{"compound": "YNi", "system": "(001) film, about 11 Å thick, with Cr for the outermost Ni", "method": "PW91", "density of electronic states g(E) within roughly 0.2 eV on either side of the Fermi level [states/eV per atom]": 0.889, "spin polarization near the Fermi level [%]": -11.84, "maximum local spin moment [μB]": 4.209}
{"compound": "C-type Lu2Si2O7(110) slab", "system": "10.6 Å slab", "method": "revPBE", "calculated direct band gap [eV]": 4.410, "expt.": "bulk Lu2Si2O7 (C2/m): optical gap 7.15 eV (10 K, exciton peak in synchrotron VUV luminescence excitation)"}